Q: What does r2SCAN give for Ir6Zr2B(331) (Fm-3m)?
A: The E_surf is 2.9 J m⁻².

Q: What does r2SCAN give for Sn6Cu3Ir8Zr7Sc3Li4Sb4 (Cm)?
A: The mass density is 9.55 g cm⁻³, the energy relative to competing phases is 44 meV atom⁻¹ and the cohesive energy is 5.30 eV per atom.

Task: estimate the r2SCAN+rVV10 result for Ra2N (R-3m).
Answer: net magnetization 0.0 μB/atom

Task: estimate the PBEsol result for PbZr2B2 (P-6m2).
Answer: shear modulus μ 106 GPa and Young's modulus E 258 GPa

Q: What does r2SCAN give for AgCrSe2 (R3m)?
A: The mass density is 6.23 g cm⁻³, the energy relative to competing phases is -9 meV atom⁻¹ and the cohesive energy is 3.43 eV per atom.

Q: What does r2SCAN give for OsNiTa6(110) (Pm-3) (NM calculation)?
A: The work function Φ is 4.2 eV.

Task: estimate the r2SCAN result for GaKAs2O7(1-20) (P-1).
Answer: E_surf 0.7 J m⁻²

Q: What does PBEsol give for SnZr4B2N2 (P-6m2)?
A: The net magnetization is 0.0 μB/atom.

Task: estimate the the tool for HSE06 with many-body dispersion result for Ge3As2Te6 (P6_3mc) (scheme: MBD-FI, parts: layers).
Answer: exfoliation energy E_exf at the HSE06 level with no vdW term 0.1 meV Å⁻²

Q: What does r2SCAN give for PtLaBaSi3 (Cmme)?
A: The E_form is -0.9 eV per atom.

Task: estimate the r2SCAN result for MoSc23Se24S24 (P1).
Answer: cell volume per atom 21 Å³ per atom

Task: estimate the r2SCAN result for Re2Ti5O14(20-1) (P2_1/c).
Answer: E_surf 1.2 J m⁻²

Q: What does r2SCAN, against HSE06's band edges give for Li on Zn's site in CuZn10Ga3Al4V6N24 (P1)?
A: The acceptor level position above Ev is 0.29 eV, the ionisation energy of the defect's deepest level with respect to the closer band edge is 0.29 eV, the E_peak of the acceptor emission is 1.71 eV and the classical energy barrier to non-radiative capture at the defect is 3.52 eV.

Task: estimate the r2SCAN result for Al8Pt4LiNa (P-3m1).
Answer: mass density 7.32 g cm⁻³, energy relative to competing phases 21 meV atom⁻¹, cohesive energy 4.73 eV per atom and electronic DOS g(EF) 0.34 per eV per atom

Q: What does r2SCAN give for Hg2Pd2Ba (I4/mmm)?
A: The bulk modulus is 64 GPa.

Q: What does r2SCAN give for Nb35MgN18(111) (Cm)?
A: The E_surf is 2.5 J m⁻².

Task: estimate the r2SCAN+rVV10 result for Zn2AsCl (Pbam).
Answer: cell volume per atom 22 Å³ per atom

Q: What does r2SCAN give for Pt4IrCo4 (Cmcm)?
A: The maximum atomic magnetic moment μ_max is 2.20 Bohr magnetons, the net magnetization is 1.01 T, the modulus of the electron spin polarization P(EF) is 45 % and the min(E_non-FM) − EFM is 36 meV per magnetic atom.

Q: What does r2SCAN give for the (01-12) surface of rhombohedral Ca3SiO5 (R3m)?
A: The E_surf is 1.3 J m⁻².

Task: estimate the r2SCAN result for In8Pd51V5 (I4mm) (remark: the magnetic order is undecided).
Answer: net magnetization 0.0 μB/atom

Task: estimate the r2SCAN result for Pt56IrCo15 (Cm).
Answer: bulk modulus 248 GPa

Task: estimate the r2SCAN result for K11Pt4H4S8O24Br2Cl7 (P1) (NM calculation).
Answer: cell volume per atom 19 Å³ per atom

Q: What does r2SCAN give for Al5Ir2Ni5Si3 (Pmm2)?
A: The mass density is 7.98 g cm⁻³, the energy relative to competing phases is 52 meV atom⁻¹, the cohesive energy is 5.28 eV per atom and the electronic DOS g(EF) is 0.23 per eV per atom.

Q: What does r2SCAN give for Zn2Mo3N (P4_132)?
A: The mass density is 9.26 g cm⁻³, the energy relative to competing phases is 33 meV atom⁻¹, the cohesive energy is 4.31 eV per atom and the electronic DOS g(EF) is 0.54 per eV per atom.

Q: What does r2SCAN give for Mo3OS5 (Cmc2_1)?
A: The cell volume per atom is 18 Å³ per atom.

Experimentally, CuAlBr4 (P-42c) has a volume of 29.04 Å³/atom (293 K, diffraction).
Q: What does r2SCAN+rVV10 give for cuprous aluminum tetrabromide (P-42c)?
A: The cell volume per atom is 28 Å³ per atom.

When GeAs (monoclinic layered, C2/m) is measured, the band gap is 0.8 eV (single crystal, 77 K, scanning tunnelling spectroscopy).
Task: estimate the r2SCANh result for GeAs (C2/m).
Answer: calculated band gap Eg 1.9 eV

Task: estimate the r2SCAN result for Ru7RhSi8 (Pm-3m).
Answer: mass density 8.63 g cm⁻³, energy relative to competing phases 59 meV atom⁻¹, cohesive energy 6.05 eV per atom and electronic DOS g(EF) 0.26 per eV per atom

When V2O5P (C2/c) is measured, the ordered moment is 1.4 μB (single crystal, for V, 4 K, single-crystal neutron diffraction). When VP0.5O2.5 (alloy, C2/c) is measured, the saturation moment per atom is 0.0775 μB (2 K, magnetisation).
Task: estimate the r2SCAN result for beta-V2O5P (I4_1/amd).
Answer: maximum atomic magnetic moment μ_max 1.91 Bohr magnetons, net magnetization 0.65 T, modulus of the electron spin polarization P(EF) 100 % and min(E_non-FM) − EFM 8 meV per magnetic atom

Q: What does r2SCAN give for Pb2Ti3O8 (R-3m)?
A: The cell volume per atom is 15 Å³ per atom.

Q: What does r2SCAN give for Ta3C (P6_3/mmc)?
A: The E_form is -0.4 eV per atom.

Q: What does r2SCAN give for the (110) surface of Pr3Pt3Sb4 (I-43d)?
A: The r2SCAN-calculated energy of nondissociative adsorption of CH4 is -0.27 eV.